At the DFT-r2SCAN level, NiGaSn [#129] shows a bulk elastic modulus of 101 GPa.
As measured, AlBO3 (R-3c) has a volume of 7.91 Å³/atom (diffraction). At the DFT-r2SCAN level, aluminum orthoborate (AlBO₃) [#62] shows a V/N of 8.2 Å³ per atom.
According to the study of doping limits (r²SCAN+rVV10, against HSE06's band edges), CsAgTe [#51] has an E_pin(p-type) − E_VBM of 0.27 eV, an n-type Fermi-level limit below E_C of 0.64 eV and a lesser of the p-type doping limit above E_V and the n-type doping limit below E_C of 0.27 eV.
According to DFT-r2SCAN, Li₄NiSn₄O₁₂ [#24] has a formation enthalpy of -1.79 eV/atom.
According to DFT-r2SCAN, the (01-1) surface of K15Ga7Al8O27(NH)(OH)F3 [P1] has a surface formation energy of 0.89 J/m2.
At the r²SCAN+rVV10 level, IrPt₄Cu₉Ga₂ [#123] shows a theoretical density of 13.57 g/cc, a ΔE vs. competing phases of 99 meV per atom, a cohesion energy of 4.89 eV/atom and a total DOS at the Fermi energy of 0.40 per eV per atom.
When Hf (P63/mmc) is measured, the volume is 22.38 Å³/atom (diffraction). According to DFT-r2SCAN, hafnium (Hf) [#213] has a V/N of 22.5 Å³ per atom.
At the r²SCAN+rVV10 level, NaLiBi₂Se₄ [#10] shows a theoretical density of 6.29 g/cc, a ΔE vs. competing phases of 8 meV per atom and a cohesion energy of 3.17 eV/atom.
According to DFT-r2SCAN, Na₂Zr₉C₆O₆ [#12] has a V/N of 13.4 Å³ per atom.
When Li2W2O7 (P-1) is measured, the volume is 12.26 Å³/atom (diffraction). According to DFT-r2SCAN, Li2W2O7 [P21/c] has a V/N of 12.5 Å³ per atom.
At the DFT-r2SCAN level, Zr₃CdB₄ [#187] shows a formation enthalpy of -0.81 eV/atom.
At the r²SCAN+rVV10 level, Sr₂MgHgP₂F₂ [#115] shows a net magnetic moment μ of 0.00 μ_B/atom.
At the DFT-r2SCAN level, CsKZnPH [#36] shows a formation enthalpy of -0.43 eV/atom.
At the r²SCAN+rVV10 level, K2CuCl3 [Pnma] shows a formation enthalpy of -1.74 eV/atom.
According to r²SCAN+rVV10, Mg₅InAl₉Te₂₀ [#82] has a V/N of 32.4 Å³ per atom.
At the DFT-r2SCAN level, the (0001) surface of Sr3V2O8 [R-3m] shows a H₂O adsorption energy of -0.87 eV.
At the DFT-HSE06 level, Sc3AsSe3 [I4132] shows a calculated band gap of 0.55 eV.
At the r²SCAN+rVV10 level, Ta₄Si₂Te₅S₃ [#1] shows a net magnetic moment μ of 0.00 μ_B/atom.
At the DFT-r2SCAN level, GdCu₁₈In₉Ga₈O₃₆ [#156] (remark: the magnetic order is undecided) shows a maximum on-site magnetic moment of 6.81 μB, a μ_0M_s of 0.09 T and a magnetic energy difference ΔE = E_other − E_FM (lowest-energy other order) of 0.0 meV per magnetic atom.
According to DFT-r2SCAN, Mg₂TeS (103) [#122] has a surface formation energy of 0.57 J/m2.
According to r²SCAN+rVV10, B₄AsP₃ (10-10) [#186] has an E_vac − E_VBM of 5.07 eV.
At the DFT-r2SCAN level, the (114) surface of Zn3CoSe4 [P-4m2] shows an E_vac − E_VBM of 5.74 eV.
In the lab, ZnB2O4 (phase not stated) shows a density of 4.2 g/cm³ (single crystal). According to DFT-HSE06, zinc metaborate (ZnB₂O₄) [#148] has a calculated minimum direct energy gap of 7.14 eV, a theoretical density of 4.26 g/cc and a ΔE vs. competing phases of 98 meV per atom.
At the DFT-r2SCAN level, Ni₁₂Zn₄B [#229] shows a formation enthalpy of -0.14 eV/atom.
According to DFT-r2SCAN, Sr₂Th₂GeSe₃ [#139] has a net magnetic moment μ of 0.00 μ_B/atom.
At the DFT-r2SCAN level, Y5Mg24 [I-43m] shows a theoretical density of 2.41 g/cc, a ΔE vs. competing phases of 10 meV per atom, a cohesion energy of 2.19 eV/atom and a total DOS at the Fermi energy of 0.62 per eV per atom.
According to DFT-HSE06, BaCa₄Si₂N₆ [#15] has a calculated minimum direct energy gap of 3.37 eV and a calculated band gap including spin-orbit coupling of 3.21 eV.
According to DFT-PBEsol, Sr₃Sc₄Zn₁₀ [#187] has an elastic shear modulus of 22 GPa and a Young's modulus of 57 GPa.
At the r²SCAN+rVV10 level, tin diselenide (SnSe₂) [#43] shows an elastic shear modulus of 9 GPa and a Young's modulus of 22 GPa.
According to DFT-r2SCAN, Na₂CaGeO₄ (010) [#31] has an E_vac − E_VBM of 4.92 eV.
According to r²SCAN+U, the (010) surface plane of Fe₃V₂O₈(AsO₄) [#63] has a surface formation energy of 0.65 J/m2.
According to DFT-r2SCAN, Ba₆Hf₅TiO₁₈ [#38] has a formation enthalpy of -3.61 eV/atom.